Formula; Symmetry; System; Functional; Remark; Result; lab value
trigonal Mo3TiSe2Te6; P3m1, no. 156; -; HSE; doubtful: it includes the strain energy of another functional's geometry; enthalpy of formation -0.52 eV/atom; -
cubic AlB3N4; P-43m, no. 215; -0.5% uniaxial strain along [110]; PET-OMAD-S+D3(BJ) (machine-learned potential); -; volume per atom 6.9 Å^3/atom; -
delta-GaSe; P63mc; -; rVV10; -; volume per atom 25.7 Å^3/atom; volume 24.41 Å³/atom (diffraction)
trigonal TaTiLaO6; P-31c, no. 163; -0.5% biaxial strain in the (0001) plane; GGA-PBEsol; -; volume per atom 13.3 Å^3/atom; -
orthorhombic In2BaTe4; Cccm, no. 66; -; r²SCAN; -; computed direct gap E_g,dir 1.453 eV; -
SnGe5; P-4m2; -; r2SCAN+rVV10; -; electronic DOS in a window of about ±0.4 eV centered on the Fermi energy 0.043 states/eV per atom; -
trigonal Zn3CdSSe3; P3m1, no. 156; on the lattice of MgZn3SSe3; HSE; -; computed direct gap E_g,dir 1.993 eV; -
orthorhombic PdSrGe3; Fmm2, no. 42; -; DFT-LDA; -; volume per atom 19.8 Å^3/atom; -
orthorhombic GaZn2CuSr; Imm2, no. 44; -; PET-MAD-S 1.6 (machine-learned potential); -; volume per atom 19.3 Å^3/atom; -
monoclinic BiAgBaSeS2; Pm, no. 6; -; DFT-LDA; doubtful: it includes the strain energy of another functional's geometry; alloy formation enthalpy from the P21/m parent compounds BaAgBiSe3 and BaAgBiS3 12.55 meV per atom; -
orthorhombic Ga2Fe; Pmmm, no. 47; -; HISS; -; "electronic DOS in a window of about ±0.4 eV centered on the Fermi energy 0.240 states/eV per atom; highest phonon frequency at q = 0 for the cell used in the calculation 296.9 cm-1; largest local spin magnetic moment μ_spin 2.844 Bohr magnetons"; -
tetragonal BeLiAs; P4/nmm, no. 129; +1.5% biaxial strain in the (100) plane; DFT-LDA; -; volume per atom 14.0 Å^3/atom; unstrained BeLiAs (P4/nmm): volume 14.57 Å³/atom (diffraction)
orthorhombic Al3Co2Mn; Cmmm, no. 65; -; HSE; not the ground state; enthalpy of formation -0.31 eV/atom; -
TiMoGe2Si2; Amm2; -2% uniaxial strain along [001]; CHGNet 0.3.0 (machine-learned potential); -; softest optical mode frequency at q = 0 (negative if unstable) -77.10 cm-1; -
monoclinic Ti6ZrHf2CN2; Cm, no. 8; -; HSE03; -; volume per atom 15.1 Å^3/atom; -
WVC; P-3m1; -; r²SCAN; -; out-of-plane (c-axis) ρλ product 8.918 10⁻¹⁶ Ω m²; -
tetragonal ZrTl2Br5I; I4mm, no. 107; on the lattice of Cs2ZrBr5I; DD-RSH-CAM; -; computed direct gap E_g,dir 4.382 eV; -
tetragonal Ga2LiRbS4; I-4, no. 82; +1% biaxial strain in the (100) plane; PET-OMAD-S (machine-learned potential); -; volume per atom 23.6 Å^3/atom; -
Sc2RuFe; P4/mmm; -; GGA-PBEsol; -; volume per atom 15.5 Å^3/atom; -
monoclinic AlB5P5As; Pm, no. 6; -; r²SCAN; -; softest optical mode frequency at q = 0 (negative if unstable) 68.93 cm-1; -
monoclinic Cd2Be2Se3S; Cm, no. 8; on the lattice of Be2Zn2Se3S; r²SCAN; -; computed energy band gap 2.51 eV; -
L12 Pd3Au; -; -; HSE; -; enthalpy of formation -0.08 eV/atom; -
tetragonal In4AuCu; P4/mmm, no. 123; -; r²SCAN; -; softest optical mode frequency at q = 0 (negative if unstable) 67.23 cm-1; -
orthorhombic AlGa2PSb2; Imm2, no. 44; -; r²SCAN; without LO-TO splitting; highest phonon wavenumber at q = 0 (without LO–TO splitting) 381 cm-1; -
tetragonal LiNaTeO4; I-4, no. 82; -; GGA-PBEsol; -; "Hill shear modulus 7.46 GPa; isotropic Young's modulus in the Voigt–Reuss–Hill (VRH) scheme 20.48 GPa; stiffness matrix element C11 42.66 GPa; stiffness matrix element C12 25.65 GPa; stiffness matrix element C13 24.28 GPa"; -
tetragonal LiRbSe; P4/nmm, no. 129; -; HSE; -; highest phonon frequency at q = 0 for the cell used in the calculation 356.8 cm-1; -
cubic Cu7Si; Fm-3m, no. 225; -; vdW-DF; -; volume per atom 12.7 Å^3/atom; -
monoclinic Sn2CaSrS4; P2/m, no. 10; -; vdW-DF2; -; enthalpy of formation -1.50 eV/atom; -
monoclinic Co3KCs2Se6; C2/m, no. 12; -; HSE; -; computed energy band gap 1.59 eV; -
orthorhombic MnPdLaGe2; F222, no. 22; -; HSE; -; total magnetic moment per atom 0.88 μB/atom; -
SrPb2F6; Immm; -; GGA-PBEsol; without LO-TO splitting; highest phonon wavenumber at q = 0 (without LO–TO splitting) 320 cm-1; -
triclinic CdZn3SSe2Te; P1, no. 1; -; r²SCAN; without LO-TO splitting; highest phonon wavenumber at q = 0 (without LO–TO splitting) 288 cm-1; -